Computed values

Crystal	Symmetry	Method	Remark	Computed band gap [eV]	experiment
SmPSe4	P-1	HSE06	4f levels left out	2.0	-
Ag3Mn4ZrO12	Im-3	HSE06	-	0.0	-
Sr3Ca2Ir	C2/c	r2SCAN+rVV10	-	0.0	-
Mn2FeI6	C2/m	HSE06	-	3.0	-
LiEu2RhN2	Pmmm	HSE06	-	0.0	-
H4N2SO2	Fdd2	HSE06	-	7.3	-
Rb2B2S5	Pnma	r2SCAN+rVV10	-	3.1	-
FrUCl5	C2/m	r2SCAN+U	-	1.9	-
Ti2Fe5SiB2	P4/mbm	HSE06	-	0.0	-
CrPO4	Pnma	HSE06	-	4.4	-
Ba2VO4	Pnma	HSE06	-	2.5	-
SrNi2Fe2O7	I4/mmm	HSE06	-	0.0	-
CsCuPo	C2/m	HSE06	-	0.8	-
CaMgCu2Si2	P-3m1	r²SCAN	-	0.0	-
Rb5Np2F12	C2/m	HSE06	-	0.3	-
ordered CsPbBr0.5Cl2.5	Amm2	r2SCAN+rVV10	-	2.5	-
Li2PbCeCl8	P-1	HSE06	-	2.2	-
NaGd(SeO4)2	P-1	HSE06	-	5.7	-
LaBSe3	Pna2_1	HSE06	-	2.8	-
K4PuO4	P-1	HSE06	-	0.0	-
K2TlYF6	R3	HSE06	-	6.3	-
CaIrO3	R-3c	HSE06	-	0.0	CaIrO3 (post-perovskite, Cmcm): band gap = 0.34 eV (resistivity)
Ti5CN4	Immm	HSE06	-	0.0	-
Tl4As2O7	P-3m1	HSE06	-	3.4	-